Simulation summary

Calculations on Mg2PbSiSb4 (space group I-4) ((001) plane strained biaxially by +1.6%) with HSE12 yield a calculated smallest direct gap of 0.993 eV, an energy relative to the unstrained cell of 2.749 meV/atom and a mean in-plane stress, positive in tension of 0.833 GPa. Calculations on Fr4Na4Te3Se (space group I4mm) with r²SCAN yield a volume of 40.2 Å³/atom. With PET-MAD-S 1.6 (machine-learned potential), we obtain for V5Mg (space group Cmmm) (remark: without LO-TO splitting) a highest zone-center phonon frequency of 376 cm-1. Calculations on Sc3Au (space group Pm-3n) with PET-OMat-S (machine-learned potential) yield a volume of 21.1 Å³/atom. With GGA-PBEsol, we obtain for Mg2HfO4 (space group Fd-3m) (under 8 GPa pressure) a lowest optical phonon at the zone centre (negative if imaginary) of 127.4 cm⁻¹, a mean lattice thermal conductivity at 300 K of 21.05 W/(m K) and a mean lattice thermal conductivity at 300 K with a single isotope of each element of 21.45 W/(m K). With PET-OMat-S (machine-learned potential), we obtain for SrSnSO6 (space group P312) a shear modulus (Hill average) of 54.97 GPa, a Young's modulus (Hill average) of 140.0 GPa, an elastic constant C11 of 242.1 GPa, an elastic constant C12 of 108.2 GPa, an elastic constant C13 of 44.00 GPa and an elastic constant C33 of 127.0 GPa. Calculations on YCuOS (space group P4/nmm) (under 5 GPa pressure) with WC yield a lowest optical phonon at the zone centre (negative if imaginary) of 79.21 cm⁻¹. Calculations on CdBe4SSe4 (space group I-4m2) with HSE yield a lowest optical phonon at the zone centre (negative if imaginary) of 52.14 cm⁻¹. Calculations on BaGeF6 (space group R-3) with HSEsol+SOC yield a calculated smallest direct gap of 9.068 eV, an elastic constant C11 of 17.60 GPa, an elastic constant C12 of -1.91 GPa, an elastic constant C13 of 2.21 GPa, an elastic constant C33 of 29.21 GPa and an elastic constant C44 of 15.40 GPa. With GGA-PBEsol, we obtain for FrCs3At4 (space group Im-3m) a calculated band gap of 2.76 eV. With HSE, we obtain for Ti3Mo3Ge2Si (space group P-62m) (uniaxially strained by +1% along [0001]) a density of states within about 0.2 eV of the Fermi level of 0.557 states/eV per atom, an energy relative to the unstrained cell of 1.029 meV/atom and a uniaxial stress, positive in tension of 2.258 GPa. With r2SCAN-L, we obtain for L12 ZrRh3 ((111) plane strained biaxially by +1.2%) a density of states within about 0.2 eV of the Fermi level of 0.917 states/eV per atom, a mean Fermi velocity of 4.229 10⁵ m/s, an energy relative to the unstrained cell of 5.712 meV/atom and a mean in-plane stress, positive in tension of 5.053 GPa. With r²SCAN, we obtain for TaRu5Si4 (space group P4/mmm) (remark: doubtful) a lowest optical phonon at the zone centre (negative if imaginary) of 22.07 cm⁻¹. Calculations on Al3GaP2As2 (space group Amm2) (-0.8% uniaxial strain along [100]) with PET-OMAD-S (machine-learned potential) yield a volume of 21.5 Å³/atom. With HSE, we obtain for Cs4Au2SbAs (space group Amm2) a bulk modulus of 15 GPa. Calculations on Ba6MgZnSe8 (space group R32) with r2SCAN+rVV10 yield a volume of 32.5 Å³/atom. With LDA, we obtain for CaRuO3 (space group Cmcm) (remark: doubtful: a missing or small moment may come from starting with too little spin, or none) a density of states within about 0.4 eV of the Fermi level of 0.717 states/eV per atom. With r2SCAN+D3(BJ), we obtain for PNO (space group Cc) (-1.5% biaxial strain in the (001) plane) a calculated band gap of 5.82 eV. Measurements on V3Ge (Pm-3n) find a formation enthalpy of -141.2 kJ/mol, or -0.3659 eV/atom (cubic, 298 K). With TM, we obtain for Cr3Si-type V3Ge a formation energy of -0.44 eV/atom. With HSE, we obtain for Cd3BeS3Te (space group P3m1) a calculated band gap of 0.67 eV. Calculations on ScAlN2 (space group R3m) with HSE yield a calculated smallest direct gap of 3.943 eV. Experiment gives GeI2 (P-3m1) a band gap of 2.59 eV (optical measurement). Calculations on GeI2 (germanium diiodide) (space group P3m1) with MS2 yield a calculated band gap of 2.16 eV. With HSE, we obtain for Fr2Cs3HBr4 (space group Cm) a calculated band gap of 3.75 eV. With GGA-PBEsol, we obtain for Li2MgZnAs2 (space group P-4m2) (superlattice with 1/1 periodicity) a bulk modulus of 54 GPa. With r²SCAN, we obtain for La2RhC (space group Immm) a volume of 26.8 Å³/atom. Calculations on PdPt2TeS5 (space group Cm) with HSE06+D3(BJ) yield a formation energy of -0.46 eV/atom. Calculations on Mg3TaNb2Pt6 (space group Cmmm) with GGA-PBEsol yield a bulk modulus of 178 GPa. Calculations on PdIn2 (space group P4/mmm) with LAK yield a volume of 23.2 Å³/atom. Calculations on ZrMoSe3Te (space group P3m1) (under 4 GPa pressure) with rVV10 yield a volume of 22.7 Å³/atom. With LDA, we obtain for Co3Al (space group Fm-3m) a volume of 10.6 Å³/atom. Calculations on KLi2F3 (space group I4/mmm) with HSE yield a formation energy of -2.96 eV/atom. With HISS, we obtain for Mg6LaSc (space group P4/mmm) a density of states within about 0.2 eV of the Fermi level of 0.409 states/eV per atom.